First-principles data

* YAG (YAG): revTPSS elastic constant C33 319 GPa, elastic constant C44 106 GPa, elastic constant C66 106 GPa [experiment: C44 115.1 GPa (295 K)]
* thio-LISICON Li4GeS4: r2SCAN0 lattice constant a 14.008 Å, lattice constant b 7.718 Å, lattice constant c 6.144 Å [experiment: a = 14.034, b = 7.755, c = 6.15 Å (diffraction, on the paper's own axes)]
* gillespite I (FeBaSi4O10): optB88-vdW (remark: in its own antiferromagnetic order) magnetic moment 0.0 μB/atom
* Ba3Ho2P4S16 in Pbcn: r2SCAN+D4 lattice constant a 19.125 Å, lattice constant b 10.257 Å, lattice constant c 12.601 Å [experiment: a = 19.088, b = 10.248, c = 12.565 Å (293 K, diffraction, on the paper's own axes)]
* C40 chromium disilicide in P6222: DFT-r2SCAN cohesive energy 4.51 eV per atom
* wurtzite copper hydride: BEEF-vdW isotropic shear modulus 29.6 GPa, isotropic Young's modulus 80.5 GPa, isotropic Poisson's ratio 0.358, elastic constant C11 134 GPa, elastic constant C12 74.5 GPa, elastic constant C13 75.3 GPa
* spinel Cr2ZnSe4: DFT-HSE06 magnetic moment 0.9 μB/atom [experiment: saturation moment per atom 0.8571 μB (spinel, 2 K, magnetisation)]
* AlB2-type vanadium diboride: PBE+D3 elastic constant C33 518 GPa, elastic constant C44 251 GPa, elastic constant C66 301 GPa
* tetragonal Ti2Na2As2O in I4/mmm: revPBE+D3 volume 17 Å³/atom
* tetragonal dimanganese boride: HSEsol lattice constant a 5.325 Å, lattice constant c 4.607 Å [experiment: a = 5.148, c = 4.208 Å (CuAl2 type, X-ray diffraction)]
* galena (lead sulfide) in Fm-3m: vdW-DF-cx longitudinal speed of sound 3.68 km/s, transverse speed of sound 2.06 km/s, Debye temperature 221 K [experiment: longitudinal speed of sound 3450 m/s (300 K, ultrasonic pulse-echo), transverse speed of sound 1910 m/s (NaCl type), Debye temperature 227 K (cubic, single crystal)]
* CsCl-type thallium bromide in Pm-3m: HSEsol (remark: without LO-TO splitting) highest zone-center phonon 36 cm-1 [experiment: zone-centre TO phonon 43 cm⁻¹ (infrared reflectivity oscillator fit)]
* spinel cadmium chromium sulfide in Fd-3m: DFT (LDA) formation energy -0.7 eV/atom
* cubic silver molybdate (Ag2MoO4) in Fd-3m: DFT-PBE (remark: the highest of several) LO phonon at Γ 827 cm⁻¹
* chalcopyrite copper iron sulfide: DFT-HSE06 theoretical band gap 1.6 eV [experiment: band gap 0.53 eV (chalcopyrite, 298 K)]
* hexagonal Al5Co2 in P63/mmc: optB88-vdW spin moment of Co 0.00 μB